Computed values

inverse perovskite SnLa<sub>3</sub>N | HSE06 | magnetic moment 0.00 Bohr magnetons per atom
MoSi2-type PdTi<sub>2</sub> | r2SCAN | mean atomic volume 15.9 Å3/atom; vs experimental value: volume = 16.00 Å³/atom (diffraction)
BiAg<sub>5</sub>Ba<sub>2</sub>Te<sub>6</sub> (C2/m) | HSE06 | calculated energy band gap 1.24 eV
gallium(II) oxide (P2<sub>1</sub>/m) | r2SCAN | magnetic moment 0.00 Bohr magnetons per atom